First-principles data

According to AM05, P on the S site (PS) in Be<sub>2</sub>CCaS in No. 156 (at a (0001) biaxial strain of +1.2% (ordered structure's axes), site fraction 1/6) (remark: doubtful) has a total magnetization of the cell of 0.000 μB and a maximum site-projected spin moment of 0.000 μB. At the PET-OMat-S (machine-learned potential) level, a neutral Li interstitial in calcite-type GaBO3 in R-3c (40-atom cell, from the pure elements) shows a formation energy E<sub>f</sub> of 0.25 eV. At the DFT (LDA) level, a (100) film of Ga2O3 (about 12 Å thick, with Al for the outermost Ga) shows a calculated E<sub>g</sub> of 2.55 eV. According to PBEsol+U, S<sub>2</sub>SeZn<sub>3</sub>(100) surface in No. 44 (9.6 Å slab) (remark: doubtful: it includes the strain energy of another functional's geometry) has a surface energy γ of 0.52 J m⁻². At the DFT-PBEsol level, NaTl-type LiZn shows a formation energy per atom of -0.18 eV/atom. According to HSE06@PBE, Be<sub>5</sub>Cd<sub>3</sub>Hg<sub>3</sub>S<sub>12</sub>Zn in No. 157 has a calculated E<sub>g</sub> of 1.78 eV. At the GLLB-SC level, F<sub>4</sub>MgZn in No. 65 shows a calculated E<sub>g</sub> of 8.70 eV. At the DFT (LDA) level, a 2D slab of indium(I) iodide in No. 63 (number of layers: 3) shows an ionization potential (IP) of 4.93 eV. At the DFT-PBEsol level, Cr<sub>4</sub>FeN<sub>2</sub>Ru<sub>3</sub> in No. 139 shows an atomic volume of 10.8 Å³ per atom. At the DFT (LDA) level, AlGa<sub>3</sub>N<sub>4</sub>(11-20) surface in No. 156 (4.7 Å slab) shows a calculated direct gap E<sub>g</sub>,dir of 1.413 eV. In experiments on AlGa3N4 (alloy, P63mc), the band gap is 3.95 eV (film, 106 nm, 300 K, spectroscopic ellipsometry). At the DFT-PBE level, a neutral Ti vacancy in TiAl2 in Cmmm (36-atom cell, Ti-rich) shows a formation energy E<sub>f</sub> of 2.07 eV. According to BLYP, CaF2-type cobalt disilicide has a density of states N(E) averaged over approximately E<sub>F</sub> ± 0.4 eV of 0.347 states/eV per atom.